compound, space group, case, functional, remark, bulk modulus B_0 [GPa], observed
L12 Ni₃Ge, Pm-3m, -, r2SCAN, -, 215, -
Ca₂CuGa₃Al₄, P-4m2, -, PBEsol, -, 68, -
Nb2TiWC4, P3m1, -, r2SCAN, doubtful: the cell is unstable against strain in DFT, 193, -
SrPbCl6, R-3, -, optPBE-vdW, -, 13, -
RhSbS, Pmn21, -, BEEF-vdW, -, 107, -
Hg₂SnSiP₄, I-4, -, PET-OMAD-S+D3(BJ) (machine-learned potential), -, 80, -
TiNbInC, P-3m1, on the lattice of HfNbInC, PBEsol, -, 104, -
Hf₆RuRh, I4/mmm, -, PBEsol, -, 140, -
SnGeSi3, C2/m, -, MACE-MPA-0 (machine-learned potential), -, 72, -
IrAgCu₂, P2/m, -, MACE-MPA-0 (machine-learned potential), -, 161, -
Pd₃Cu₃Sn₂, Pmmm, -, r2SCAN, -, 149, -
Ge₆Si₅C₃, Cm, -, PET-OMAD-S (machine-learned potential), -, 108, -
Pd₃Ni₃Ge₂Si₂, Cm, -, PET-OMat-S (machine-learned potential), -, 132, -
Co2Ag3Ni3, Amm2, -, EAM (force field), -, 133, -
InGaPSb, P222₁, -, r2SCAN, -, 59, -
KSbF₆ (potassium hexafluoroantimonate(V)), Fm-3m, -, SevenNet-0 (machine-learned potential), -, 7, -
NaGaCl3Br, P1, -, PBEsol, -, 7, -
baddeleyite-type titania, -, -, HSE06, -, 175, "bulk modulus 290 GPa (powder, high-pressure X-ray diffraction)"
Cs₂PdNiH₆, P-3m1, -, PBEsol, -, 26, -
Cr3Ir, Pm-3m, -, PBEsol, -, 302, -
BaHSI, P6₃mc, -, PBEsol, -, 19, -
Pd₃FePt₄, P4/mmm, -, PET-OMat-S (machine-learned potential), -, 185, -
Li₂MgSn, F-43m, -, PBEsol, -, 38, -
vacancy-ordered double perovskite cesium hexaiodotellurate, -, -, PBEsol, -, 12, -
TiTaCo4Ir2, Pmm2, -, PBEsol, -, 274, -
KCaTa₂O₆, Fm-3m, -, r2SCAN, -, 209, -
Li3MgO, Pm-3m, -, HSEsol+SOC, -, 40, -
Cd4HgO5, C2/m, -, SevenNet-0 (machine-learned potential), -, 130, -
KAuCl₄ (potassium gold(III) chloride), C2/c, -, MACE-MPA-0 (machine-learned potential), -, 12, -
Al₆MoO₁₂, R-3, -, r2SCAN, -, 239, -
Heusler FeCo₂Ga, -, -, BEEF-vdW, -, 183, -
C₁₈H₁₄N₂O₂Se₂, P2₁/c, -, r²SCAN+D3(BJ), -, 15, -